First-principles data

Crystal  Symmetry  Case  Theory  Average volume per atom [A^3/atom]  lab value
silicon carbide  P3m1  biaxial ε∥ = +1.5%, (11-20) plane  Tersoff (force field)  10  unstrained SiC (R3m): volume = 10.33 Å³/atom (diffraction)
Au2CdSiTe4  I-42m  -  PET-OMAD-S (machine-learned potential)  30  -
Ti3MoC3N  Amm2  -  GFN1-xTB (tight binding)  10  -
Mg2B  R-3m  -  r²SCAN+D3(BJ)  15  -
Ti2SeO  P-62m  -  GGA-PBEsol  13  -
ScPdP  F-43m  -  r²SCAN  18  -
AlIn3Sb4  P-43m  -  GGA-PBEsol  33  -
SrMgIn2  Fm-3m  -  r²SCANh  27  -
germanium monoxide  P2_13  -  LC-ωPBE  14  -
CaLa  P-6m2  -  GGA-PBEsol  37  -
Pb2SnSSe2  P-3m1  biaxial ε∥ = -1%, (10-10) plane  BEEF-vdW  29  -
La6Sb3Se2S  C2/m  -  HSE  31  -
Sn4SSe2Te  P4mm  -  GGA-PBEsol  27  -
BAl3Sb4  R3m  -  SCAN+rVV10  27  -
HgZnSeTe  I2_12_12_1  at 8 GPa  r²SCAN  25  -
In2Al2N3As  Pmm2  -  DFT-LDA  15  -
4H-SnS2  P63mc  -  r²SCAN+rVV10  23  -
RuIrGa2  Fm-3m  -  HISS  13  -
ZrTaC2  P-3m1  -  SevenNet-l3i5 (machine-learned potential)  12  -
HgZn2Se3  Cc  -  GGA-PBEsol  24  -
Cs2KRbS2  P-4m2  -  PBEsol+D3(BJ)  37  -
GdNi4In  F-43m  -  AM05+U  14  -
TiNb3W2Al2  I4mm  -  PET-OMAD-S (machine-learned potential)  16  -
Cd3PClI2  Pm  -  GGA-PBEsol  33  -